First-principles data

magnesite (MgCO3), (0001)-plane biaxial strain: +0.5%
functional: PBE+D4
hole eff. mass (directional harmonic avg.): 3.650 m0
strain energy Es: 0.426 meV per atom
mean in-plane stress (negative in compression): 1.358 GPa

scheelite-type MoBaO4, external pressure of 12 GPa
functional: DFT-PBEsol
remark: doubtful
hole eff. mass (directional harmonic avg.): 2.707 m0

Al2GaPSb2 in Cm, No. 8
functional: DFT-PBEsol
hole eff. mass (directional harmonic avg.): 0.173 m0
VRH shear modulus G: 34.27 GPa
Young's modulus (Voigt–Reuss–Hill average): 86.83 GPa
ν_VRH: 0.267
empirically estimated Vickers hardness: 5.175 GPa

YGaN2 in P3m1
functional: DFT (LDA)
remark: doubtful
hole eff. mass (directional harmonic avg.): 5.937 m0

CrCaO4 in I4_1/amd, No. 141
functional: DFT-PBE
remark: doubtful
hole eff. mass (directional harmonic avg.): 4.939 m0

cubic BP
functional: DFT (LDA)
hole eff. mass (directional harmonic avg.): 0.284 m0

HfPtSi in F-43m, -1.2% biaxial strain in the (001) plane
functional: GLLB-SC
hole eff. mass (directional harmonic avg.): 0.421 m0

AlScN2 in P-4m2, No. 115, (100)-plane biaxial strain: +1.5%
functional: DFT-PBE
hole eff. mass (directional harmonic avg.): 1.939 m0
strain energy Es: 5.647 meV per atom
mean in-plane stress (negative in compression): 4.717 GPa

Al2PSb in P-4m2
functional: WC
hole eff. mass (directional harmonic avg.): 0.236 m0

rock-salt NaBr
functional: DFT-PBE
hole eff. mass (directional harmonic avg.): 1.054 m0
VRH shear modulus G: 11.24 GPa
Young's modulus (Voigt–Reuss–Hill average): 28.27 GPa
elastic modulus C11: 38.52 GPa
elastic modulus C12: 9.89 GPa
elastic modulus C44: 9.56 GPa
experimental value: shear modulus = 11.4 GPa, Young's modulus = 28 GPa (cubic, 293 K, polycrystalline average calculated from single-crystal elastic data), C11 = 40.12 GPa (NaCl structure, single crystal, 298 K, adiabatic, ultrasonic), C12 = 9.7 GPa (rock-salt, single crystal, 293 K), C44 = 9.9 GPa (NaCl type, single crystal, 298 K)

LuKS2 in R-3m, No. 166
functional: DFT-r2SCAN
hole eff. mass (directional harmonic avg.): 0.531 m0

InBN2 in P-4m2, No. 115
functional: DFT-PBEsol
hole eff. mass (directional harmonic avg.): 0.294 m0
VRH shear modulus G: 114.5 GPa
Young's modulus (Voigt–Reuss–Hill average): 292.6 GPa
elastic modulus C11: 399.9 GPa
elastic modulus C12: 73.49 GPa

NaBiSe2 in R-3m
functional: DFT-PBEsol
remark: doubtful
hole eff. mass (directional harmonic avg.): 0.674 m0

zinc-blende SiGe, external pressure of 1.5 GPa
functional: DFT (LDA)
hole eff. mass (directional harmonic avg.): 0.169 m0

Li2NaSb in Fm-3m, No. 225
functional: DFT-PBEsol
hole eff. mass (directional harmonic avg.): 0.237 m0

wurtzite ZnS, under uniaxial strain of -1% in the [0001] direction
functional: vdW-DF
hole eff. mass (directional harmonic avg.): 0.421 m0
strain energy Es: 0.572 meV per atom
uniaxial stress (tension positive): -0.786 GPa
experimental value: unstrained ZnS (P63mc): hole mass = 0.49 m_e (in the basal plane, top)

La2O2Se in P-3m1, +0.75% uniaxial strain along [0001]
functional: DFT (LDA)
hole eff. mass (directional harmonic avg.): 0.836 m0

AlGaInN3 in P3m1, No. 156
functional: RPBE
remark: doubtful
hole eff. mass (directional harmonic avg.): 0.421 m0

AlGaAs2 in I-42d, No. 122, lattice fixed to that of GaAlP2
functional: DFT-PBEsol
hole eff. mass (directional harmonic avg.): 0.208 m0

Ca2AsBr in R-3m
functional: PBEsol+D3
hole eff. mass (directional harmonic avg.): 0.538 m0
VRH shear modulus G: 24.94 GPa
Young's modulus (Voigt–Reuss–Hill average): 62.04 GPa
elastic modulus C11: 78.43 GPa
elastic modulus C12: 23.29 GPa

zinc-blende SiC, (001)-plane biaxial strain: +0.5%
functional: PBE+D3(BJ)
hole eff. mass (directional harmonic avg.): 0.501 m0
strain energy Es: 0.706 meV per atom
mean in-plane stress (negative in compression): 2.189 GPa
experimental value: unstrained SiC (3C, F-43m): hole mass = 0.45 m_e

Cs2AgSbCl6 double perovskite in Fm-3m, at 2 GPa
functional: DFT-PBEsol
hole eff. mass (directional harmonic avg.): 0.332 m0

B3 BeTe
functional: PBE+D4
hole eff. mass (directional harmonic avg.): 0.278 m0

InGaP2 in P3m1, on the lattice of InAlP2
functional: r2SCAN+rVV10
hole eff. mass (directional harmonic avg.): 0.244 m0